DFT results

Task: estimate the HSE12 result for hexagonal BaSr2Ag6 [P6/mmm].
Answer: near-Fermi-level density of states (DOS, window half-width ≈ 0.4 eV) 0.332 states/eV per atom

Q: What does r2SCAN meta-GGA give for cubic potassium hexafluoronickelate(IV) [Fm-3m]?
A: The volume per atom is 14.4 Å³ per atom.

Q: What does BEEF-vdW give for Ge-site Ga (GaGe) (site 2 of 3) in monoclinic Sn2Ge3Si7 [Pm] (substituted fraction x = 1/6) (remark: doubtful: it includes the strain energy of another functional's geometry)?
A: The ΔE_sub is 0.19 eV.

Q: What does LAK give for Co substituting for Ni in Mg5Ni [P-62m] (1 in 6) (remark: doubtful: it includes the strain energy of another functional's geometry)?
A: The ΔE_sub is 0.68 eV.

Q: What does DD-r2SCANH give for CuCNS [P63mc]?
A: The calculated largest eigenvalue gap in the neighborhood of the Fermi level is 3.822 eV and the calculated energy gap between occupied and unoccupied states is 3.822 eV.
As measured, it has a band gap of 3.6 eV.

Q: What does mBEEF give for the (010) orthorhombic MnCo2 surface [Cmcm] (thickness t = 6.3 Å)?
A: The near-Fermi-level density of states (DOS, window half-width ≈ 0.2 eV) is 1.021 states/eV per atom, the spin polarization near the Fermi level is -49.13 % and the max. atomic spin moment ms is 3.277 Bohr magnetons.

Task: estimate the MS1 result for a neutral H interstitial in VF3 [Pm-3m] (32-atom cell).
Answer: near-Fermi-level density of states (DOS, window half-width ≈ 0.4 eV) 0.587 states/eV per atom, spin polarization near the Fermi level 100 %, net spin magnetisation per cell 17 Bohr magnetons and max. atomic spin moment ms 1.910 Bohr magnetons

Task: estimate the DFT (PBEsol) result for a neutral Si-site vacancy (VSi) in hexagonal Ti3SiGe2 [P6_3/mmc] (36-atom supercell, referenced to the pure elements).
Answer: defect formation enthalpy ΔHf 2.83 eV

Q: What does GAM give for monoclinic Ti3Rh6FeCo2 [C2/m] (remark: not the ground state; doubtful: it relaxed to a cell whose proportions differ from the given one's by over 8%)?
A: The E_f is -0.44 eV per atom.

Q: What does HSE06 hybrid DFT give for the (100) tetragonal CdZn2O3 surface [I-4m2] (thickness t = 9.9 Å)?
A: The valence band maximum below the vacuum level is 6.41 eV.

Task: estimate the r2SCAN+SOC result for a neutral B interstitial in Cu2In [Fd-3m] (24-atom cell, In-rich) (remark: doubtful: it includes the strain energy of another functional's geometry).
Answer: defect formation enthalpy ΔHf 2.63 eV

Task: estimate the DFT-LDA result for the (11-20) hexagonal KCuTe surface [P6_3/mmc] (thickness t = 11.0 Å).
Answer: E_vac − E_CBM 2.74 eV

Q: What does DFT (PBEsol) give for monoclinic V8Mo4Cr [C2/m] (remark: without LO-TO splitting)?
A: The highest phonon wavenumber at q = 0 (without LO–TO splitting) is 295 cm-1.

Q: What does DFT-LDA give for the (10-10) trigonal Mo2PtC surface [P-3m1] (thickness t = 5.0 Å) (remark: doubtful: it includes the strain energy of another functional's geometry)?
A: The E_surf is 2.57 J/m2.

Task: estimate the MS-PBEl result for Lu-site Hf (HfLu) in hexagonal LuCuO2 [P6_3/mmc] (substituted fraction x = 1/8) (remark: doubtful: it includes the strain energy of another functional's geometry).
Answer: ΔE_sub 1.74 eV

Q: What does rev-vdW-DF2 give for a neutral Ta self-interstitial (Ta_i) in trigonal Hf2Ta2SSe7 [P3m1] (36-atom supercell, referenced to the pure elements) (remark: doubtful: it includes the strain energy of another functional's geometry)?
A: The defect formation enthalpy ΔHf is 1.07 eV.

Q: What does HSE06 hybrid DFT give for a neutral Ca-site vacancy (VCa) (site 1 of 2) in tetragonal Ca3Mg4La [P4/mmm] (32-atom supercell)?
A: The near-Fermi-level density of states (DOS, window half-width ≈ 0.4 eV) is 0.801 states/eV per atom.

Task: estimate the SCAN result for body-centered cubic tantalum.
Answer: near-Fermi-level density of states (DOS, window half-width ≈ 0.4 eV) 1.306 states/eV per atom

Q: What does MACE-MPA-0 (machine-learned potential) give for rhombohedral CsLi3Ta3NbS12 [R-3]?
A: The volume per atom is 20.6 Å³ per atom.

Task: estimate the HSE06+D3(BJ) result for a neutral Sb-on-P antisite (SbP) in triclinic antimony phosphide [P-1] (36-atom supercell) (remark: doubtful: the cells may differ in a second way, such as a distortion that only some of them made, so their differences needn't come from the stated change).
Answer: near-Fermi-level density of states (DOS, window half-width ≈ 0.4 eV) 0.112 states/eV per atom

Q: What does MS1 give for Ag2Mn2TiSe6 [P-31m]?
A: The near-Fermi-level density of states (DOS, window half-width ≈ 0.4 eV) is 0.373 states/eV per atom, the spin polarization near the Fermi level is 91.41 % and the max. atomic spin moment ms is 3.999 Bohr magnetons.

Q: What does PET-OMat-S (machine-learned potential) give for Mo-site Co (CoMo) (12-fold site) in tetragonal Mo3B2 [P4/mbm] (substituted fraction x = 1/18)?
A: The ΔE_sub is -0.19 eV.

Task: estimate the WC result for Hg3TeSe2 [Cmc21].
Answer: calculated Eg 0.00 eV

Task: estimate the HSE06 hybrid DFT result for Si-site Mo (MoSi) in orthorhombic beryllium silicon nitride (substituted fraction x = 1/8).
Answer: lattice parameter a 5.042 Å, b lattice parameter 5.792 Å, lattice parameter c 4.670 Å, average distance from the dopant site to its 4 nearest neighbors 1.958 Å and relative change in volume per atom 2.937 %